Computed values

| formula | space group | method | volume per atom [Å³/atom] | measured |
|---|---|---|---|---|
| calcite LuBO3 | - | PBEsol | 11.2 | volume = 11.31 Å³/atom (diffraction) |
| zinc-blende CdTe | F-43m | LDA | 32.9 | volume = 34.01 Å³/atom (diffraction) |